crystal; space group; system; functional; calculated band gap [eV]; experiment
MoAg2O5; I41/a; -; r²SCAN+U; 0.2; -
Ni2BaCl6; P-1; -; r²SCAN+U; 3.2; -
Ba2Fe3CdAs4; P4/nmm; -; DFT-r2SCAN; 0.0; -
ZrScAg3Te5; C2221; -; r²SCAN+rVV10; 0.2; -
WZrO5; Cc; -; r²SCAN+rVV10; 3.0; -
Cu8Sr16O23; P-1; -; r²SCAN+U; 1.4; -
SnZr2Sb3; P-4m2; -; DFT-r2SCAN; 0.0; -
SrMoSiO6; P2; -; DFT-r2SCAN; 2.0; -
Cs2Se2O7; C2/c; -; DFT-HSE06; 5.4; -
CuWSi2; P21/m; -; DFT-r2SCAN; 0.0; -
La6Mg5Ti5O24; P-1; -; DFT-HSE06; 4.1; -
GaPO4; I41; -; an optimally tuned hybrid with spin-orbit coupling; 7.6; GaPO4 (P3121): band gap = 7.1 eV
SrF2; P-62m; -; DFT-r2SCAN; 7.7; -
HfFeNiO5; Pna21; -; r²SCAN+U; 1.0; -
Cu2SrF6; Pmn21; -; DFT-r2SCAN; 1.4; -
3C-SiC; F-43m; -; DFT-r2SCAN; 1.7; band gap = 2.2 eV (3C, bulk)
Sn2ClF3; P213; -; DFT-HSE06; 4.6; -
TiTcO4; P-421m; -; r²SCAN+U; 1.0; -
Ta2MnMgSe6; P-1; -; r²SCAN+rVV10; 0.0; -
CsCl-type SrO; -; -; DD-r²SCANH with spin-orbit coupling; 5.4; SrO (Fm-3m): band gap = 5.8 eV
PbRu3Fe2Y12; Immm; -; DFT-r2SCAN; 0.0; -
Na2MnSc2O5; P3m1; -; DFT-r2SCAN; 2.3; -
Be2SiO4; Pnnm; -; DFT-HSE06; 7.8; Be2SiO4 (R-3): band gap = 8.5 eV (single crystal, 300 K, estimate from VUV reflection and luminescence excitation spectra)
RuHfCa2O6; Cc; -; DFT-r2SCAN; 0.1; -
RuIn2O5; Pnma; -; DFT-r2SCAN; 0.2; -
Fe3Si4B; I4/mcm; -; DFT-r2SCAN; 0.0; -
AgGeSiTe4; P2/c; -; r²SCAN+rVV10; 0.5; -
Tc2OsSr2KO9; I4/mmm; -; DFT-HSE06; 1.9; -
Co4Fe3Lu2B3; P6/mmm; -; DFT-r2SCAN; 0.0; -
Cd4CuO5; I4/m; -; r²SCAN+U; 0.2; -
NbRuGaO6; P21/c; NSP calculation; DFT-r2SCAN; 0.0; -
AlPdAg2; F-43m; -; DFT-r2SCAN; 0.0; -